C10H14Cl2CoN2O2 (P-1): theory against experiment

Volume. Calculations give 9.59 Å³/atom with r2SCAN+rVV10. In the lab it is 10.18 Å³/atom (293 K, diffraction).